First-principles data

SevenNet-l3i5 (machine-learned potential) predicts that Ba2AgGa2O6 in C2/m has an average volume per atom of 18.5 Å³/atom. mBEEF gives Ti2Ru6C in Fm-3m an average volume per atom of 13.0 Å³/atom. PET-MAD-S 1.6 (machine-learned potential) gives MgZnLa2Al2 in Immm an average volume per atom of 24.8 Å³/atom. DFT (PBEsol) predicts that Na9NTe3 in Pm-3m has an average volume per atom of 25.4 Å³/atom. DFT (r2SCAN) gives SrSi2-type barium disilicide (biaxially strained by -0.75% in the (001) plane) an average volume per atom of 25.2 Å³/atom. Measurements on unstrained BaSi2 (P-3m1) find a volume of 25.20 Å³/atom (diffraction). DFT (PBEsol) predicts that spinel magnesium orthosilicate has an average volume per atom of 9.4 Å³/atom. Experiment gives it a volume of 9.36 Å³/atom (diffraction). DFT (PBEsol) gives Ge2SiN4 in I-42d (+1% uniaxial deformation along [001]) an average volume per atom of 10.7 Å³/atom. DFT-LDA gives CdZn4S2Se3 in Imm2 an average volume per atom of 21.6 Å³/atom. PET-OMAD-S (machine-learned potential) predicts that W3MoO12 in I4mm (-2.4% uniaxial deformation along [100]) has an average volume per atom of 13.8 Å³/atom. revTPSS predicts that 1T-palladium diselenide (-1.2% uniaxial deformation along [0001]) has an average volume per atom of 19.7 Å³/atom. Experimentally, unstrained PdSe2 (Pbca) has a volume of 21.20 Å³/atom (diffraction). DFT (PBEsol) predicts that Ga5Al2N7 in Imm2 (Imm2 ordered phase, 29% dissimilar pairs) has an average volume per atom of 11.1 Å³/atom. GFN1-xTB (tight binding) gives InB3N3P in Amm2 an average volume per atom of 15.6 Å³/atom. GFN1-xTB (tight binding) predicts that NbCo2NiSi5 in P3m1 has an average volume per atom of 14.6 Å³/atom. r2SCAN+D3(BJ) predicts that C5H4N2O3S2 in P-1 (at 1.5 GPa) has an average volume per atom of 10.1 Å³/atom. Experiment gives C5H4N2O3S2 (P-1) at ambient pressure a volume of 11.38 Å³/atom (293 K, diffraction). hybrid DFT (HSE06) gives CsRb2IrO4 in I-4m2 an average volume per atom of 21.5 Å³/atom. EAM (force field) predicts that Fe6PtNi in P4/mmm (P4/mmm ordered phase, 67% dissimilar pairs) (remark: doubtful: it relaxed to a cell whose proportions differ from the given one's by over 8%) has an average volume per atom of 11.6 Å³/atom. hybrid DFT (HSE06) gives BeCd3S4 in I-42m (+1% uniaxial strain along [110]) an average volume per atom of 22.2 Å³/atom. PET-MAD-S 1.6 (machine-learned potential) gives LuCuCdAs2 in P3m1 an average volume per atom of 21.5 Å³/atom. DFT (r2SCAN) predicts that 2H delafossite copper gallium oxide has an average volume per atom of 11.0 Å³/atom. Experimentally, CuGaO2 (R-3m) has a volume of 11.32 Å³/atom (diffraction). MACE-MPA-0 (machine-learned potential) gives potassium metaarsenate in Immm an average volume per atom of 20.4 Å³/atom. When KAsO3 (P21/c) is measured, the volume is 17.39 Å³/atom (300 K, diffraction). DFT-LDA predicts that RbKBrI in P4/mmm (-1.6% biaxial strain in the (110) plane) has an average volume per atom of 38.1 Å³/atom. DFT (r2SCAN) gives AlGa3AsSb3 in P3m1 (+1% biaxial strain in the (0001) plane) an average volume per atom of 28.0 Å³/atom. DFT (r2SCAN) gives FePt4Zn in P4/mmm (-3% biaxial strain in the (001) plane) an average volume per atom of 14.1 Å³/atom. PET-OMat-S+D3(BJ) (machine-learned potential) gives Sc2CI2 in P-3m1 (biaxially strained by -1% in the (0001) plane) an average volume per atom of 22.2 Å³/atom. DFT (PBEsol) gives In4Al3P5As2 in R3m (+2% uniaxial deformation along [11-20]) an average volume per atom of 24.1 Å³/atom. hybrid DFT (HSE06) predicts that MgInCl5 in Immm has an average volume per atom of 27.4 Å³/atom. DFT (r2SCAN) predicts that Ni3Mg in I4/mmm has an average volume per atom of 11.8 Å³/atom. PET-OMAD-S+D3(BJ) (machine-learned potential) gives α-carbon monoxide in P213 (at 2 GPa) an average volume per atom of 15.8 Å³/atom. PET-OMat-S (machine-learned potential) predicts that CaCu2ZrS4 in I222 (at 3 GPa) has an average volume per atom of 19.5 Å³/atom. r2SCAN+rVV10 gives W7O6F30 in R-3 an average volume per atom of 13.3 Å³/atom. HSE12 gives Rh2GeAs in Pmc21 an average volume per atom of 15.0 Å³/atom. SevenNet-0 (machine-learned potential) predicts that NdCuO3 in Pm-3m has an average volume per atom of 11.3 Å³/atom.